## C14 SrMg2 [P63/mmc], compare: elements
BEEF-vdW results
formation energy in BEEF-vdW: -0.112 eV per atom
spread of the formation energy over BEEF-vdW's ensemble: 0.034 eV per atom
observed: formation enthalpy = -21.4 kJ/mol

## NaPd2 [Fd-3m], compare: elements
BEEF-vdW results
formation energy in BEEF-vdW: -0.194 eV per atom
spread of the formation energy over BEEF-vdW's ensemble: 0.131 eV per atom

## B2RuTa2 [P4/mbm], compare: unasked
BEEF-vdW results
formation energy in BEEF-vdW: -0.676 eV per atom
spread of the formation energy over BEEF-vdW's ensemble: 0.099 eV per atom

## NaAl5Ge [P4/nmm], compare: mixture
BEEF-vdW results
formation energy in BEEF-vdW: -0.048 eV per atom
spread of the formation energy over BEEF-vdW's ensemble: 0.041 eV per atom
spread of the energy above the mixture of its competing phases: 8 meV per atom
share of the ensemble in which it lies below the mixture of its competing phases: 0.0 %

## Al2MgNi [Cmcm], compare: mixture
BEEF-vdW results
formation energy in BEEF-vdW: -0.354 eV per atom
spread of the formation energy over BEEF-vdW's ensemble: 0.097 eV per atom
spread of the energy above the mixture of its competing phases: 52 meV per atom
share of the ensemble in which it lies below the mixture of its competing phases: 32 %

## Ba4BiPPt [P4/mmm], compare: mixture
BEEF-vdW results
formation energy in BEEF-vdW: -0.942 eV per atom
spread of the formation energy over BEEF-vdW's ensemble: 0.176 eV per atom
spread of the energy above the mixture of its competing phases: 28 meV per atom
share of the ensemble in which it lies below the mixture of its competing phases: 2 %

## Zr2B2C [R-3m], compare: mixture
BEEF-vdW results
formation energy in BEEF-vdW: -0.922 eV per atom
spread of the formation energy over BEEF-vdW's ensemble: 0.122 eV per atom
spread of the energy above the mixture of its competing phases: 17 meV per atom
share of the ensemble in which it lies below the mixture of its competing phases: 3 %

## LaAuSb2 [P4/nmm], compare: mixture
BEEF-vdW results
formation energy in BEEF-vdW: -0.749 eV per atom
spread of the formation energy over BEEF-vdW's ensemble: 0.130 eV per atom
spread of the energy above the mixture of its competing phases: 51 meV per atom
share of the ensemble in which it lies below the mixture of its competing phases: 40 %

## B2 PdZr, compare: structure
BEEF-vdW results
formation energy in BEEF-vdW: -0.555 eV per atom
spread of the formation energy over BEEF-vdW's ensemble: 0.084 eV per atom
spread of the energy above the lower structure in its try's report: 34 meV per atom
share of the ensemble in which it lies below the lower structure in its try's report: 8 %
observed: PdZr (Cm): formation enthalpy = -122.6 kJ/mol, or -0.6353 eV/atom (high-temperature mixing calorimetry at 1400 K)

## B3IrNb [Cmcm], compare: mixture
BEEF-vdW results
formation energy in BEEF-vdW: -0.505 eV per atom
spread of the formation energy over BEEF-vdW's ensemble: 0.126 eV per atom
spread of the energy above the mixture of its competing phases: 57 meV per atom
share of the ensemble in which it lies below the mixture of its competing phases: 41 %

## Cu2NaP2Sr [P-3m1], compare: mixture
BEEF-vdW results
formation energy in BEEF-vdW: -0.580 eV per atom
spread of the formation energy over BEEF-vdW's ensemble: 0.101 eV per atom
spread of the energy above the mixture of its competing phases: 19 meV per atom
share of the ensemble in which it lies below the mixture of its competing phases: 20 %

## ScNb2B4C [R-3m], compare: mixture
BEEF-vdW results
formation energy in BEEF-vdW: -0.782 eV per atom
spread of the formation energy over BEEF-vdW's ensemble: 0.100 eV per atom
spread of the energy above the mixture of its competing phases: 11 meV per atom
share of the ensemble in which it lies below the mixture of its competing phases: 0.0 %

## AsGeTe [P-3m1], compare: mixture
BEEF-vdW results
formation energy in BEEF-vdW: -0.037 eV per atom
spread of the formation energy over BEEF-vdW's ensemble: 0.037 eV per atom
spread of the energy above the mixture of its competing phases: 18 meV per atom
share of the ensemble in which it lies below the mixture of its competing phases: 6 %